Calculated properties

PdSi (Pm-3m)
functional: PW91
calculated bandgap energy: 0.00 eV
measured: PdSi (B31, Pnma): band gap 0 eV (a metal, no gap)

PaOBr3 (protactinium oxytribromide) (C2/m, no. 12)
functional: rVV10
lowest ω_opt(Γ) (< 0 if imaginary): 27.15 cm^-1

VTaC (P3m1, no. 156)
functional: DFT-PBE
atomic volume: 12.5 Å^3/atom

ordered MnSe0.5Te0.5, 2D sheet
functional: DFT (LDA)
magnetic moment: 0.63 μ_B/atom

ordered GaP0.5As0.5 (P-4m2, no. 115)
functional: GFN1-xTB (tight binding)
compression modulus: 63 GPa

C40 molybdenum disilicide
functional: DFT-HSE06
calculated bandgap energy: 0.57 eV

PdMnGe (P-62m, no. 189), FM ordering
functional: revPBE
magnetic moment: 1.10 μ_B/atom
measured: PdMnGe (P-62m): net moment 1.17 μB/atom (at 6 K)

AgLiF4 (P21/c, no. 14), +3% [100] uniaxial strain
functional: DFT-r2SCAN
remark: doubtful
effective mass of electrons: 3.56 m_e

In3Ga2AlSb6 (P3m1)
functional: PET-OMat-S (machine-learned potential)
atomic volume: 33.3 Å^3/atom

TaO2Cl (tantalum dioxychloride) (P4/mmm, no. 123)
functional: GW (G0W0 from PBE)
calculated lowest direct bandgap: 3.242 eV

ordered Ge0.125Si0.875 (P-4m2, no. 115), -3% biaxial strain parallel to (001)
functional: GFN1-xTB (tight binding)
E(ε) − E(0): 17.17 meV per atom
average in-plane normal stress (+ tensile, − compressive): -4.269 GPa

Al9Sr5 (R-3m, no. 166), (0001) in-plane biaxial strain of +2%, no out-of-plane cell relaxation
functional: DFT-PBE
mean NN distance: 2.996 Å
distance from aluminum to the closest atom in its first coordination shell: 2.726 Å
distance from aluminum to the furthest atom in its first coordination sphere: 3.497 Å